| Formula | Space group | Case | Method | Remark | Result | experiment |
|---|---|---|---|---|---|---|
| rutile-type OsO$_2$ | - | - | optB88-vdW | - | D(E) averaged from about 0.2 eV below to about 0.2 eV above E$_F$ 0.494 states/eV per atom | - |
| TaAl$_2$ | I4/mmm, no. 139 | - | PW91 | - | D(E) averaged from about 0.2 eV below to about 0.2 eV above E$_F$ 0.638 states/eV per atom; avg. Fermi velocity v$_F$ 5.147 10⁵ m/s | - |
| WSiC$_2$ | P3m1, no. 156 | - | revTPSS | - | D(E) averaged from about 0.2 eV below to about 0.2 eV above E$_F$ 0.263 states/eV per atom; avg. Fermi velocity v$_F$ 4.680 10⁵ m/s | - |
| Nb2Si | P-3m1 | - | r²SCAN | - | D(E) averaged from about 0.2 eV below to about 0.2 eV above E$_F$ 0.477 states/eV per atom; avg. Fermi velocity v$_F$ 5.625 10⁵ m/s; G$_{Hill}$ 45.52 GPa; Hill-averaged Young's modulus 124.4 GPa; c$_{11}$ 213.0 GPa; c$_{12}$ 106.7 GPa | - |
| AlB2-type YB$_2$ | P6/mmm, no. 191 | - | LDA | - | D(E) averaged from about 0.2 eV below to about 0.2 eV above E$_F$ 0.336 states/eV per atom; avg. Fermi velocity v$_F$ 5.932 10⁵ m/s | - |
| rock-salt ZrC | Fm$\bar{3}$m, no. 225 | - | LDA | - | D(E) averaged from about 0.2 eV below to about 0.2 eV above E$_F$ 0.151 states/eV per atom; avg. Fermi velocity v$_F$ 5.655 10⁵ m/s | - |
| CaPd2 | Fd-3m | on the lattice of CaAl2 | PBEsol | - | D(E) averaged from about 0.2 eV below to about 0.2 eV above E$_F$ 0.599 states/eV per atom | - |
| NiSi2 | Fm-3m | at 4 GPa | PBEsol | - | D(E) averaged from about 0.2 eV below to about 0.2 eV above E$_F$ 0.291 states/eV per atom; avg. Fermi velocity v$_F$ 6.422 10⁵ m/s; polarization-averaged intraband plasma energy 5.420 eV; direction-averaged ρλ 13.20 10⁻¹⁶ Ω m² | NiSi2 (Fm-3m) at ambient pressure: plasma energy 4.6 eV (Drude fit to optical constants) |
| Heusler LiPd$_2$Ge | Fm$\bar{3}$m, no. 225 | under uniaxial strain of -2% in the [001] direction | PBEsol | - | D(E) averaged from about 0.2 eV below to about 0.2 eV above E$_F$ 0.457 states/eV per atom; avg. Fermi velocity v$_F$ 6.900 10⁵ m/s; polarization-averaged intraband plasma energy 6.992 eV; unscreened plasma energy in the basal plane 7.213 eV; intraband plasma energy for polarisation parallel to the c axis 6.528 eV; direction-averaged ρλ 7.888 10⁻¹⁶ Ω m² | - |
| rock-salt HfC | - | - | PBEsol | - | D(E) averaged from about 0.2 eV below to about 0.2 eV above E$_F$ 0.143 states/eV per atom; G$_{Hill}$ 193.4 GPa; Hill-averaged Young's modulus 463.0 GPa; c$_{11}$ 552.5 GPa; c$_{12}$ 105.6 GPa; c$_{44}$ 175.7 GPa | shear modulus 193 GPa (polycrystal, 298 K, C/Hf 0.967, adjusted to zero porosity), Young's modulus 400 GPa (293 K), C11 500 GPa, C12 114 GPa (B1 NaCl, 298 K), C44 180 GPa (B1 NaCl, 298 K) |
| InBSb$_2$ | P$\bar{4}$m2, no. 115 | - | PBEsol | doubtful | D(E) averaged from about 0.2 eV below to about 0.2 eV above E$_F$ 0.126 states/eV per atom | - |
| WVN2 | P-6m2 | - | r²SCAN+rVV10 | - | D(E) averaged from about 0.2 eV below to about 0.2 eV above E$_F$ 0.468 states/eV per atom; avg. Fermi velocity v$_F$ 4.587 10⁵ m/s | - |